Calculated properties

MgRu2O6 (P4_2/mnm, No. 136) was studied in r²SCAN+U, where its largest atomic magnetic moment equals 1.49 μ_B, its saturation magnetization equals 0.00 T and its E(lowest non-FM order) − E(FM) equals -199 meV per magnetic atom.
Cs2WO4 (Pnma) was studied in DFT-r2SCAN, where its volume equals 23.5 Å³/atom.
Mn5Si (C2/m, No. 12) was studied in DFT-r2SCAN, where its volume equals 13.7 Å³/atom.
Rb2TeSe4(310) (C2/m, No. 12) was studied in r²SCAN+rVV10, where its surface energy equals 0.34 J/m2.
ThWGe2(102) (Pnma, No. 62) was studied in r²SCAN+rVV10, where its surface energy equals 1.52 J/m2.
Within DFT-HSE06, La3CrSi6O18 (P312, No. 149) is found to have a theoretical band-gap energy of 5.02 eV.
Within r²SCAN+rVV10, AuCd8In15Ge8As32 (I-4, No. 82) is found to have a mass per unit volume of 5.70 g/cm^3, a formation energy with respect to competing phases of 30 meV/atom, a cohesive energy of the solid of 3.09 eV per atom and a D(EF) of 0.23 per eV per atom.
Ta4N5 (I4/m, No. 87) was studied in DFT-r2SCAN, where its Wulff shape elongation equals 1, its flatness of the Wulff construction equals 1.02, its Wulff area fraction of the main facet family equals 60 %, its mean surface energy of the equilibrium morphology equals 1.595 J/m2, its formation energy at a particle size of 5 nm equals -1.108 eV per atom and its sphericity of the Wulff shape equals 0.83.
pyrite-type copper ditelluride was studied in DFT-r2SCAN, where its K0 equals 54 GPa.
Within r²SCAN+U, Fe19Si12O48 (P-1, No. 2) is found to have a mass per unit volume of 4.13 g/cm^3 and a formation energy with respect to competing phases of 41 meV/atom.
PrIr3B2 (P6/mmm, No. 191) was studied in DFT-PBEsol, where its K0 equals 248 GPa.
Within DFT-r2SCAN, delafossite AgScO2 (R-3m, No. 166) is found to have a volume of 13.8 Å³/atom.
Within r²SCAN+rVV10, chalcopyrite zinc tin diarsenide is found to have a surface energy of the most stable facet and termination of 0.80 J/m2.
Pt8Ge(211) (I4/mmm, No. 139) was studied in DFT-r2SCAN, where its surface energy equals 1.56 J/m2.
HgAu2GeSeS3(010) (Cm, No. 8) was studied in DFT-r2SCAN, where its surface energy equals 0.12 J/m2.
Within a search for surface states (r²SCAN), zinc-blende gallium(III) nitride is found to have a theoretical extent of unoccupied surface states into the band gap of 0.04 eV, a theoretical extension of filled surface states into the gap from the valence band edge of 0.17 eV and a theoretical part of the energy gap Eg taken up by surface states of 0.21 eV.
Within DFT-r2SCAN, Cd15Be8TaO24(-111) (P1, No. 1) is found to have a surface energy of 0.78 J/m2.
AgTh4Se3 (I4/mmm, No. 139) was studied in r²SCAN+rVV10, where its K0 equals 100 GPa.
Al3O3N (R-3m) was studied in DFT-r2SCAN, where its theoretical smallest direct band-gap energy Eg,dir equals 4.99 eV.
La2IrCu3(11-23) (R-3m, No. 166) was studied in DFT-r2SCAN, where its surface energy equals 0.88 J/m2.
Within DFT-HSE06, NaLiCdO2 (P3m1, No. 156) is found to have a theoretical band-gap energy of 2.64 eV.
Mn2FeAl3(110) (P4/mmm, No. 123) was studied in DFT-r2SCAN, where its surface energy equals 1.76 J/m2.
EuY (R3m, No. 160) was studied in DFT-r2SCAN, where its Wulff shape elongation equals 1, its flatness of the Wulff construction equals 1.22, its Wulff area fraction of the main facet family equals 25 %, its mean surface energy of the equilibrium morphology equals 0.722 J/m2, its formation energy at a particle size of 5 nm equals 0.246 eV per atom and its sphericity of the Wulff shape equals 0.94.
Mn2VO5 (C2/c) was studied in DFT-HSE06, where its theoretical band-gap energy equals 1.92 eV.
Within DFT-r2SCAN, Ba6ZrO8 (I4/mmm, No. 139) is found to have a ΔHf of -3.02 eV per atom.
Bi2Sn3Te6 (R-3m, No. 166) (scheme: MBD-FI, parts: layers) was studied in HSE06+TS (on r²SCAN+rVV10's structures), where its HSE06 exfoliation energy E_exf with TS dispersion correction equals 15.5 meV/Å^2.
hexagonal cesium manganese trifluoride (P6_3/mmc, No. 194) (gap: HSE06, wavelength: 589, thickness: 500) was studied in an independent-particle absorption spectrum (r²SCAN+U, shifted to HSE06's gap), where its theoretical offset of the absorption edge above Eg equals 0.97 eV, its RI at 589 nm equals 1.57 and its Δn at 589 nm equals 0.002. As measured, it has a refractive index of 1.527 (powder, at 589 nm, in the basal plane, grain immersion).
Bi2Te2S (R-3m, No. 166) was studied in r²SCAN+D3, where its layer exfoliation energy equals 19.2 meV/Å^2.
Within HSE06 with spin-orbit coupling where it matters, over all directions, SmAgO2 (R-3m, No. 166) (remark: without spin-orbit coupling) is found to have an effective mass of electrons of 0.61 m_0.
Within DFT-HSE06, CaLa3AlS7 (P6_3, No. 173) is found to have a theoretical band-gap energy of 3.43 eV.
Within learned potential, on a structure that it relaxed and DFT didn't, the (10-10) surface of NbIrZn (P-62m) is found to have a CO adsorption energy E_ads by machine-learned force field (MLFF-optimised geometry, not re-optimised with DFT) of -2.17 eV.
PtTi3N2(10-10) (P6_3/mmc, No. 194) was studied in DFT-r2SCAN (remark: on (10−10), with the saddle 0.70 eV below the gas), where its energy barrier for dissociating gaseous H2O on the surface (r²SCAN) equals 0.00 eV.